Simulation summary

[DFT (LDA)] Ag3Cu3Al2 intermetallic (space group Pm): V/N = 14 Å^3/atom
[DFT (r2SCAN)] ordered Hf0.25Zr0.25Ti0.5Se2 (space group C222), -1.5% equibiaxial strain in (010): V/N = 25 Å^3/atom
[DFT-PBEsol] Tl2TiF6 (thallium titanium fluoride) (space group P-3m1): V/N = 16 Å^3/atom
[rSCAN] PdPtNi2O4 (space group C2/m), +2.4% biaxial strain in the (100) plane: N(E) within ~0.2 eV of EF = 0.678 states/eV per atom
[DFT-PBEsol] scandium niobate (space group P-4m2), pressurized to 5 GPa: a = 3.453 Å, c-axis lattice parameter = 5.084 Å, density ρ = 5.530 g/cm3, average distance from each atom to its closest neighbor = 1.996 Å, minimum distance from O to its nearest neighbors = 1.960 Å, maximum distance from O to its first-shell neighbors = 2.031 Å
[DFT (r2SCAN)] W (space group Im-3m): V/N = 16 Å^3/atom [measured: volume 15.85 Å³/atom (298 K, diffraction)]
[DFT-PBE] ordered Na0.5Li0.5Cl (space group R-3m): V/N = 20 Å^3/atom
[DFT-PBE] O5SbTa (space group P2/m), +2.4% equibiaxial strain in (001): energy relative to the unstrained structure = 17.90 meV/atom, mean in-plane normal stress in the tension-positive convention = 8.476 GPa
[DFT-PBE] Mn3Co3Pt2 intermetallic (space group P-4m2): magnetic moment per atom = 1.8 μB/atom
[hybrid DFT (HSE06)] ordered Cd2Ge0.5Si0.5O4 (space group I-4): calculated lowest direct bandgap = 2.923 eV
[PET-OMat-S (machine-learned potential)] Mg2CdZn3O6 (magnesium cadmium zinc oxide) (space group R3), uniaxial [0001] strain of +2.4%: V/N = 13 Å^3/atom
[DFT-PBEsol] CoNi2Al2 intermetallic (space group Imm2): N(E) within ~0.2 eV of EF = 0.936 states/eV per atom
[DFT (r2SCAN)] ordered Ta0.5Nb0.5C (space group P-6m2), +1.6% equibiaxial strain in (0001): lowest optical phonon frequency at Γ (imaginary shown as negative) = 199.9 cm⁻¹
[DFT-PBE] MnFe2Co2 (space group Fmmm), +1.5% biaxial strain in the (001) plane: N(E) within ~0.2 eV of EF = 1.071 states/eV per atom, electron spin polarization in an energy window around EF = 8.45 %, highest spin moment of any atom = 2.487 μB
[DFT-PBEsol] Cd2ZnTe3 (cadmium zinc telluride) (space group I-4m2), uniaxial [001] strain of -3%: electron band mass = 0.06 m_0
[revTPSS] MoSiC2 (space group P63mc): calculated energy gap = 0.0 eV
[DFT (LDA)] Al6Sb5As (space group Pm), -1.5% uniaxial strain along [100]: electron band mass = 0.14 m_0
[DFT-PBE] LiAg2Cd intermetallic (space group Fm-3m): N(E) within ~0.2 eV of EF = 0.320 states/eV per atom, ⟨vF⟩ = 11.33 10⁵ m/s
[MACE-MPA-0 (machine-learned potential)] ordered Sc0.5Al0.5N (space group P4/mmm), -0.8% equibiaxial strain in (110): lowest optical phonon frequency at Γ (imaginary shown as negative) = 148.2 cm⁻¹
[AM05] KNbWO6 (potassium niobium tungsten oxide) (space group Imma): calculated lowest direct bandgap = 2.976 eV
[DFT (LDA)] rock-salt CaTe (space group Fm-3m), at 0.5 GPa: hole effective mass mh* harmonically averaged over directions = 0.301 m_0
[DFT-PBE] ordered Hf0.5Zr0.5GeO4 (space group I-4m2): electron band mass = 0.48 m_0
[DFT (LDA)] Sc2InN3 (scandium indium nitride) (space group P-3m1), +1% equibiaxial strain in (0001): V/N = 11 Å^3/atom
[MACE-MPA-0 (machine-learned potential)] C2SiTi (space group P3m1), +0.8% equibiaxial strain in (11-20) (remark: without LO-TO splitting): highest Γ-point phonon frequency = 636 cm⁻¹
[DFT-PBEsol] LiNbO3 (space group C2/m): static relative permittivity = 18 [measured: LiNbO3 (R3c): static permittivity 28 (single crystal, along polar axis)]
[HSE06@PBE] niobia (space group I4/mmm), pressurized to 7.5 GPa: calculated energy gap = 3.0 eV [measured: Nb2O5 (U3O8 type) at ambient pressure: band gap 3.3 eV]
[rVV10] C (space group R-3m), +1% uniaxial strain along [11-20], other dimensions held: average distance from each atom to its closest neighbor = 1.428 Å, minimum distance from C to its nearest neighbors = 1.428 Å, maximum distance from C to its first-shell neighbors = 1.436 Å
[WC] GeIrNiSi (space group Pmn21) (remark: doubtful: it includes the strain energy of another functional's geometry): formation enthalpy = -0.5 eV/atom
[LAK] trinickel aluminide (space group P-6m2): magnetic moment per atom = 0.4 μB/atom [measured: Ni3Al (L12, Pm-3m): saturation moment per atom 0.0575 μB]
[WC] Na2HgCl3 (sodium mercury chloride) (space group P-3m1): formation enthalpy = -1.4 eV/atom
[DFT-PBE] Ba2HfReO6 (barium hafnium rhenium oxide) (space group P4/mmm), +3.38% shear, axes [110] and [001]: average distance from each atom to its closest neighbor = 2.216 Å, minimum distance from O to its nearest neighbors = 2.054 Å, maximum distance from O to its first-shell neighbors = 2.122 Å
[DFT (r2SCAN)] hafnium orthosilicate (space group Ima2), uniaxial [100] strain of +1% (remark: doubtful): hole effective mass mh* harmonically averaged over directions = 2.323 m_0